Simulation summary

[r2SCAN meta-GGA] Zr2GeAs (R-3m): volume = 20.4 Å³/atom
[r2SCAN meta-GGA] Na2ReF7 (C2/c): volume = 13.0 Å³/atom
[r2SCAN+rVV10] C24H28I2N4Pd (P-1): volume = 10.6 Å³/atom
[r2SCAN+rVV10] C12H12N2Te2 (P-1): volume = 11.2 Å³/atom [measured: volume 11.63 Å³/atom (93 K, diffraction)]
[r2SCAN meta-GGA] Rb3AuGe4 (Pmmn): volume = 33.3 Å³/atom [measured: volume 32.68 Å³/atom (diffraction)]
[r2SCAN meta-GGA] Mg2MnTiN4 (P2/m): volume = 9.4 Å³/atom
[r2SCAN meta-GGA] FeNi2Cu (I4/mmm): volume = 11.1 Å³/atom
[r2SCAN+rVV10] CsRb2YCl6 (P21/c): volume = 34.3 Å³/atom